According to SevenNet-0 (machine-learned potential), cubic spinel trimanganese tetroxide (No. 227) has an atomic volume of 12 A^3/atom. In the lab, Mn3O4 (I41/amd) shows a volume of 11.25 Å³/atom (295 K, diffraction). At the PBEsol level, Pb2TiFeO6 (P4/mmm) shows an atomic volume of 12 A^3/atom. According to PBE, AgNi (No. 166) (+1.5% uniaxial strain along [0001]) has an atomic volume of 14 A^3/atom. At the SevenNet-0 (machine-learned potential) level, AgCu₃Mg₂ (No. 166) shows an atomic volume of 16 A^3/atom.